- LaMnNP (P4/nmm), +1.5% biaxial strain in the (001) plane: DFT (LDA) (remark: doubtful) E_strain 6.542 meV/atom, direction-averaged in-plane stress σ_ip (positive for tension) 4.755 GPa
- Co3Al2 (R-3m), -1.6% uniaxial strain along [0001]: DFT-PBEsol volume per atom 12.2 A^3/atom
- BaRhSbO6 (P-31c), on the lattice of BaRhBiO6: MS0 maximum site-projected spin moment 1.058 Bohr magnetons
- Ru7Pt (Fmm2): PET-MAD-S 1.6 (machine-learned potential) Hill-averaged shear modulus G_H 139.3 GPa, modulus of elasticity (Hill average) 356.3 GPa, Voigt-Reuss-Hill Poisson ratio ν_VRH 0.279, aggregate compressional wave velocity V_P 5.765 km s⁻¹, transverse elastic wave velocity in the polycrystal 3.194 km s⁻¹, Debye characteristic temperature from elastic data 442.5 K
- corundum-type V2O3 (R-3c): r²SCAN+rVV10 volume per atom 10.0 A^3/atom [experiment: volume = 9.88 Å³/atom (diffraction)]
- CrCoCuIn (P4/nmm): DFT-PBEsol unit-cell edge length a 4.154 Å, cell length c 6.260 Å, D_calc 8.896 g/cm³, average nearest-neighbor distance 2.551 Å
- Cs3NbO8 (I-42m): DFT-PBEsol elastic modulus C33 40.97 GPa, elastic modulus C44 8.26 GPa, Voigt-Reuss-Hill Poisson ratio ν_VRH 0.328, aggregate compressional wave velocity V_P 3.126 km s⁻¹, transverse elastic wave velocity in the polycrystal 1.583 km s⁻¹, Debye characteristic temperature from elastic data 199.6 K
- Ti2WGe2 (P4/mbm): DFT-PBEsol incompressibility 180 GPa
- C4H12Br6O4Ta2 (P-1), -1.5% biaxial strain in the (001) plane: rVV10 (remark: doubtful) hole effective mass (harmonic mean over directions) 3.737 m₀
- VWSi2C4 (P3m1): DFT-r2SCAN volume per atom 11.2 A^3/atom
- Cu5Ga (Cmmm): DFT-r2SCAN (remark: doubtful: it includes the strain energy of another functional's geometry) ΔH_f -0.07 eV atom⁻¹
- WTiS4 (Cm): GFN1-xTB (tight binding) (remark: doubtful: it relaxed to a cell whose proportions differ from the given one's by over 8%) volume per atom 16.7 A^3/atom
- NiAs-type ZrTe: DFT-r2SCAN (remark: doubtful) average v_F 3.275 10⁵ m/s
- PbCd2ZnSe4 (P1), P1 order with 58% unlike pairs: DFT-r2SCAN electron effective mass 0.41 m₀
- EuIr2SiGe (P4/nmm): PBE+U ΔH_f -0.73 eV atom⁻¹
- KClF6 (R-3m), -0.8% biaxial strain in the (11-20) plane: DFT-HSE06 unit-cell edge length a 5.401 Å, cell length c 14.75 Å, D_calc 2.502 g/cm³, average nearest-neighbor distance 1.930 Å, distance from potassium to the closest atom in its first coordination shell 3.051 Å, maximum distance from K to its first-shell neighbors 3.085 Å
- V7Cu (Im-3m): DFT-HSE06 lowest zone-center optical phonon frequency (negative if imaginary) 102.5 cm^-1
- SrRuFeO6 (P-31c), -3% biaxial strain in the (0001) plane: DFT-HSE06 magnetic moment per atom 0.67 μ_B/atom
- Mg4Sn2STe5 (P3m1): optB88-vdW (remark: doubtful: it includes the strain energy of another functional's geometry) ΔH_f -0.75 eV atom⁻¹
- GdSn3 (P4/mmm): DFT-HSE06 mean density of states in a window of roughly ±0.4 eV centred on E_F 0.412 states/eV per atom, maximum site-projected spin moment 7.194 Bohr magnetons
- RuPd8 (I4/mmm): PET-OMat-S (machine-learned potential) elastic modulus C44 75.99 GPa, Voigt-Reuss-Hill Poisson ratio ν_VRH 0.340, aggregate compressional wave velocity V_P 4.379 km s⁻¹, transverse elastic wave velocity in the polycrystal 2.157 km s⁻¹, Debye characteristic temperature from elastic data 291.4 K
- Cu4CdAl (C2/m): DFT-PBEsol volume per atom 13.1 A^3/atom
- Zn2HgSSe2 (Cmc21): Stillinger-Weber (force field) volume per atom 23.5 A^3/atom
- Ru3Co3Ni (I4mm), -1.5% biaxial strain in the (001) plane: DFT-PBEsol magnetic moment per atom 0.48 μ_B/atom
- Pd2AuIn4 (C2/m): SevenNet-l3i5 (machine-learned potential) volume per atom 22.5 A^3/atom
- TiCu2Al (Fm-3m), -2.4% biaxial strain in the (111) plane: DFT-HSE06 calculated band gap E_g 0.00 eV
- RbCuAlF6 (P312): HSEsol calculated band gap E_g 0.00 eV
- RhB2 (Pmmn): vdW-DF-cx mean density of states in a window of roughly ±0.2 eV centred on E_F 0.473 states/eV per atom
- Al3As2Se (P-3m1): DFT-HSE06 calculated band gap E_g 0.00 eV
- Ca2NdRuO6 (Fm-3m): PBEsol+DMFT largest persistent d-electron local moment in the paramagnet 2.393 Bohr magnetons, largest instantaneous d-shell magnetic moment 2.706 Bohr magnetons
- ZrNiSi2 (Pmn2_1): DFT-PBEsol lowest zone-center optical phonon frequency (negative if imaginary) 104.9 cm^-1
- NaSr3Ta2O9 (P-3m1): DFT-r2SCAN calculated band gap E_g 0.00 eV